Computed values

| Compound | Symmetry | Method | Volume [Å³/atom] | lab value |
|---|---|---|---|---|
| cubic Cu2S | Pn-3m | DFT-r2SCAN | 19.7 | Cu2S (P43212): volume 15.02 Å³/atom (diffraction) |
| tetragonal Ba4SbTe2I | I4/mmm | MS-PBEl | 45.8 | - |
| monoclinic Sn3Si2Ge | Cm | HISS | 27.0 | - |
| monoclinic Pb5S2SeTe2 | C2/m | DFT-PBEsol | 29.1 | - |